monoclinic K₆H₄ClF (space group C2/m); HSE06; lattice constant a: 21.08 Å; lattice constant b: 4.064 Å; lattice constant c: 7.106 Å; density: 1.697 g/cm³; mean distance to the nearest neighbour: 2.816 Å; β of the conventional cell: 109.5 °
hexagonal tungsten molybdenum sulfide W₃MoS₈ (space group P6̄m2); r²SCAN+D3(BJ); calculated band gap: 1.00 eV [lab value: Mo0.25W0.75S2 (alloy, P63/mmc): optical gap = 1.9 eV (1 layer, reflectance contrast at room temperature)]
triclinic Au₂CuSbO₄ (space group P1); PBEsol (remark: doubtful); lattice constant c: 5.664 Å
rhombohedral indium gallium sulfide InGaS₃ (space group R3m); BEEF-vdW; hole mass (harmonic mean over directions): 0.778 m_e
MgBeZn4Se6 (space group P3m1); GLLB-SC; mean electron effective mass: 0.15 electron masses
orthorhombic SnPd intermetallic (space group Pnma); PBEsol; calculated band gap: 0.00 eV [lab value: band gap = 0 eV (B31, a metal, no gap)]
alpha-B (space group R-3m), +0.8% biaxial strain in the (11-20) plane; LDA; calculated smallest direct gap: 1.850 eV [lab value: B (amorphous): smallest direct gap = 1.38 eV (film, from spectral dependence of imaginary permittivity, optical constants)]
monoclinic La₆PAs₅ (space group C2/m); r2SCAN; lattice constant a: 7.564 Å; lattice constant b: 13.10 Å; lattice constant c: 7.563 Å; density: 5.825 g/cm³; mean distance to the nearest neighbour: 3.071 Å; β of the conventional cell: 109.5 °
BiTaO4 (space group Cmc21); LDA (remark: doubtful: it includes the strain energy of another functional's geometry); formation energy: -2.68 eV per atom
monoclinic Na₄Y₂ScInS₈ (space group C2/m), +3% (100) biaxial strain, out-of-plane dimension fixed; r2SCAN; mean distance to the nearest neighbour: 2.727 Å; shortest distance from Y to its first shell of neighbours: 2.739 Å; longest distance from Y to its first shell of neighbours: 2.775 Å
rhombohedral Al₅P₄Sb (space group R3m), uniaxially strained by +0.75% along [0001]; PBEsol; volume: 22.1 Å³ per atom
trigonal ZrSnSe₂Te₂ (space group P3̄m1), cell parameters taken from ZrPtSe₂Te₂; optB88-vdW; density of states within about 0.2 eV of the Fermi level: 0.316 states/eV per atom